Simulation summary

When PtRuGeSi (space group Pmc21) is calculated with DFT (PBEsol) (remark: doubtful: it includes the strain energy of another functional's geometry), the formation enthalpy is -0.55 eV per atom.
We ran SevenNet-0 (machine-learned potential) on Cs2LiLaF6 (space group Fm-3m) and found that its formation enthalpy is -3.29 eV per atom.
When AuAg2In (space group P3m1) is calculated with r2SCAN meta-GGA, the formation enthalpy is -0.01 eV per atom.
When GeO4Ti (space group Cmmm) is calculated with DFT (PBEsol), the formation enthalpy is -2.44 eV per atom.
We ran PBE+D3(BJ) on MoSSe (space group P3m1) and found that its formation enthalpy is -0.83 eV per atom.
When CdFe2Tb3 (space group Fd-3m) is calculated with DFT (PBE), the formation enthalpy is 0.05 eV per atom.
When C15 TaCo2 (space group Fd-3m) is calculated with DFT (PBE), the formation enthalpy is -0.20 eV per atom.
We ran DFT (PBE) on hafnium silicate (space group I-4m2) and found that its formation enthalpy is -2.98 eV per atom. Experimentally, HfSiO4 (I41/amd) has a formation enthalpy of -3.542 eV/atom (powder, 298 K, drop solution calorimetry).